First-principles data

Q: What does DFT-LDA give for ordered Ge0.7Si0.3 (R3m)?
A: The ΔEf is 0.01 eV/atom.

Task: estimate the HSE06 hybrid DFT result for TiMoZrTe6 (R3) (remark: doubtful: it includes the strain energy of another functional's geometry).
Answer: ΔEf -0.67 eV/atom

Task: estimate the r2SCAN meta-GGA result for Al2La3 (Immm).
Answer: ΔEf -0.38 eV/atom

Q: What does GGA-PBEsol give for Ga2CuCo (I-4m2)?
A: The ΔEf is -0.18 eV/atom.

Q: What does PET-MAD-S 1.6 (machine-learned potential) give for Al2NbTi3N2 (P3m1)?
A: The ΔEf is -1.19 eV/atom.

Task: estimate the DFT-LDA result for Hg3ZnSTe3 (R3m) (remark: doubtful: it includes the strain energy of another functional's geometry).
Answer: ΔEf -0.23 eV/atom

Task: estimate the DFT-LDA result for InZr2Ti (P4/mmm).
Answer: ΔEf -0.19 eV/atom

Task: estimate the r2SCAN meta-GGA result for lanthanum monogermanide (Pnma).
Answer: ΔEf -0.93 eV/atom

Q: What does HSE06 hybrid DFT give for InRu2Ti (Fm-3m) (remark: doubtful: it includes the strain energy of another functional's geometry)?
A: The ΔEf is -0.54 eV/atom.

Q: What does GAM give for ordered Ba2In0.5Ga2.5Si (Imm2)?
A: The ΔEf is -0.14 eV/atom.

Q: What does r2SCAN meta-GGA give for ordered Cd0.25Hg0.75S0.5Te0.5 (R3m)?
A: The ΔEf is -0.26 eV/atom.

Task: estimate the HSE06 hybrid DFT result for lead diselenide (Fd-3m).
Answer: ΔEf -0.02 eV/atom

Task: estimate the MACE-MPA-0 (machine-learned potential) result for ordered BaZnSi0.5Sn0.5 (P-6m2).
Answer: ΔEf -0.42 eV/atom

Q: What does optPBE-vdW give for LaRb3Cl6 (R-3)?
A: The ΔEf is -2.39 eV/atom.

Task: estimate the HSE06 hybrid DFT result for ordered BaSr0.5Ca3.5Zn (I4mm).
Answer: ΔEf -0.03 eV/atom

Q: What does GGA-PBEsol give for ordered Sn0.2Ge0.8S0.2Se0.8 (R3m) (remark: doubtful: it relaxed to a cell whose proportions differ from the given one's by over 8%)?
A: The ΔEf is -0.29 eV/atom.

Q: What does GGA-PBEsol give for SnZn2 (Fm-3m)?
A: The ΔEf is 0.16 eV/atom.

Task: estimate the WC result for ZrRuPdGa (F-43m).
Answer: ΔEf -0.62 eV/atom

Q: What does DFT-LDA give for Ga2In5Sb7 (I-4m2) (remark: doubtful: it includes the strain energy of another functional's geometry)?
A: The ΔEf is -0.08 eV/atom.

Task: estimate the GGA-PBEsol result for Cu2YGeSi (I4mm).
Answer: ΔEf -0.61 eV/atom

Q: What does r2SCAN+D3(BJ) give for Cs6B2S5O (Pm)?
A: The ΔEf is -1.40 eV/atom.

Task: estimate the PET-OMAD-S (machine-learned potential) result for ordered GaP0.2As0.8 (I-4).
Answer: ΔEf -0.33 eV/atom

Task: estimate the r2SCAN meta-GGA result for GaAgSeTe (I2_12_12_1).
Answer: ΔEf -0.43 eV/atom

Task: estimate the PET-MAD-S 1.6 (machine-learned potential) result for Al9Nb2Ti (Fmmm).
Answer: ΔEf -0.46 eV/atom

Task: estimate the r2SCAN meta-GGA result for HfRh (Pmma).
Answer: ΔEf -0.88 eV/atom
In experiments on HfRh (Pm-3m), the formation enthalpy is -192 kJ/mol (give or take 0.023).

Task: estimate the RPA@r2SCAN result for ordered In0.5Al0.5BN2 (Pmm2).
Answer: ΔEf -0.52 eV/atom

Task: estimate the r2SCAN+rVV10 result for Ni5V (C2/m).
Answer: ΔEf -0.13 eV/atom

Task: estimate the HSE06 hybrid DFT result for Al6AuSi2 (P-62m) (remark: doubtful: it includes the strain energy of another functional's geometry).
Answer: ΔEf -0.03 eV/atom

Task: estimate the DFT-LDA result for ZrNa2Br6 (Fm-3m) (remark: doubtful: it includes the strain energy of another functional's geometry).
Answer: ΔEf -1.65 eV/atom

Task: estimate the GGA-PBEsol result for Au5PtCr2 (I4/mmm).
Answer: ΔEf 0.07 eV/atom

Q: What does r2SCAN meta-GGA give for Ba3SeO6 (R-3)?
A: The ΔEf is -2.23 eV/atom.

Q: What does MS2 give for AgAcOS (P4/nmm)?
A: The ΔEf is -2.08 eV/atom.